Computed values

With AM05, we obtain for monoclinic HfO2 in P21/c a calculated direct band gap of 4.087 eV. Experiment gives it a smallest direct gap of 5.61 eV (monoclinic, powder, 300 K, diffuse reflectance).
With HSE06 hybrid DFT, we obtain for CaVAsO6 in Cm (+0.5% biaxial strain in the (001) plane) a calculated direct band gap of 3.923 eV.
With GFN1-xTB (tight binding), we obtain for monoclinic Ti$_{3}$SiO$_{8}$ in P2/m, no. 10 (biaxial ε$_{∥}$ = -1.2%, (001) plane) a calculated direct band gap of 1.435 eV.
Calculations on Ba2TiPbO6 in P4/mmm (at 2.5 GPa) with DFT (PBE) yield a calculated direct band gap of 0.404 eV.
With PW91, we obtain for tetragonal BaSrTi$_{2}$O$_{6}$ in P4/mmm, no. 123 (+1% [001] uniaxial strain) a calculated direct band gap of 1.981 eV. When BaSrTi2O6 (alloy, Pm-3m) is measured, the smallest direct gap is 3.96 eV (film, optical transmittance).
Calculations on monoclinic ZrGe$_{2}$SiO$_{8}$ in C2, no. 5 ((001) plane strained biaxially by +3%, remaining dimensions unchanged) with HSE06@PBE yield a calculated direct band gap of 6.283 eV.
With HSE06@PBE, we obtain for W3MoS8 in Pmm2 (-0.5% biaxial strain in the (010) plane) a calculated direct band gap of 1.919 eV. When Mo0.25W0.75S2 (alloy, P63/mmc) is measured, the band gap is 2.27 eV (1 layer, 300 K, scanning tunnelling spectroscopy).
With DFT-LDA, we obtain for trigonal ordered MoS$_{1.5}$Se$_{0.5}$ in P3m1, no. 156 (pressure: 1.5 GPa) a calculated direct band gap of 1.337 eV.
With HSE06 hybrid DFT, we obtain for a two-dimensional (2D) nanosheet of ScAsSe$_{2}$Te (remark: doubtful: the step to a band edge, which was taken from another method's bands, may not hold here) a calculated direct band gap of 1.944 eV.
Calculations on monoclinic ordered Ge$_{1.5}$Si$_{1.5}$N$_{4}$ in Pm, no. 6 ((001) plane strained biaxially by +2.25%, remaining dimensions unchanged) with DFT (PBEsol) yield a calculated direct band gap of 2.886 eV.
With DFT (PBE), we obtain for rhombohedral GaScO$_{3}$ in R3c, no. 161 (+0.8% [11$\bar{2}$0] uniaxial strain) a calculated direct band gap of 3.572 eV.
Calculations on tetragonal ScY$_{2}$AlN$_{4}$ in P$\bar{4}$2m, no. 111 with GW (G0W0 from PBE) yield a calculated direct band gap of 1.701 eV.
Calculations on Cd2PI in R3m (+1.5% biaxial strain in the (0001) plane, other dimensions held) with PBE+D3(BJ) yield a calculated direct band gap of 0.236 eV.
With r2SCAN meta-GGA, we obtain for rhombohedral ordered W$_{0.5}$Mo$_{0.5}$S$_{2}$ in R3m, no. 160 (biaxial ε$_{∥}$ = +1.5%, (0001) plane) a calculated direct band gap of 1.501 eV. In experiments on unstrained W0.5Mo0.5S2 (alloy, 2H, P63/mmc), the smallest direct gap is 1.94 eV (80 K, reflectance spectroscopy).
Calculations on tetragonal ordered Zr$_{0.5}$Ti$_{0.5}$O$_{2}$ in P$\bar{4}$m2, no. 115 with GW (G0W0 from PBE) yield a calculated direct band gap of 3.877 eV. Experiment gives Zr0.5Ti0.5O2 (alloy, Pbcn) a band gap of 3.65 eV (diffuse reflectance at room temperature).
With PBE0, we obtain for orthorhombic ordered SnSe$_{0.5}$Te$_{0.5}$ in Amm2, no. 38 (biaxial ε$_{∥}$ = -1.5%, (001) plane) (remark: doubtful) a calculated direct band gap of 1.122 eV.
With GW (G0W0 from LDA), we obtain for trigonal InGa$_{2}$P$_{3}$ in P3m1, no. 156 (biaxial ε$_{∥}$ = +1%, (0001) plane) a calculated direct band gap of 1.582 eV.
Calculations on zinc-blende CuBr (+1.6% [110] uniaxial strain) with GFN1-xTB (tight binding) yield a calculated direct band gap of 2.170 eV. In the lab, unstrained CuBr (F-43m) shows a band gap of 2.94 eV (298 K).
Calculations on anduoite (RuAs$_{2}$) (pressure: 8 GPa) with HSEsol yield a calculated direct band gap of 1.451 eV.
Calculations on GaAl3O6 in R-3 with PBE0@PBE yield a calculated direct band gap of 7.089 eV. Experimentally, GaAl3O6 (alloy, R-3c) has a band gap of 7.88 eV (film, XPS energy-loss onset).
With DFT-LDA, we obtain for Ga2AlBP4 in Pmm2 a calculated direct band gap of 1.523 eV.
With HSE06@PBE, we obtain for ZrSn3C4 in P-43m (+1% uniaxial strain along [001]) a calculated direct band gap of 3.044 eV.
With HSE03, we obtain for wurtzite ZnS a calculated direct band gap of 3.323 eV. Experiment gives ZnS (P63mc) a band gap of 3.91 eV (2H, 2 K, gap at Gamma).
Calculations on LiZnP in F-43m (+1.5% uniaxial strain along [110]) with GW (G0W0 from PBE) yield a calculated direct band gap of 2.335 eV.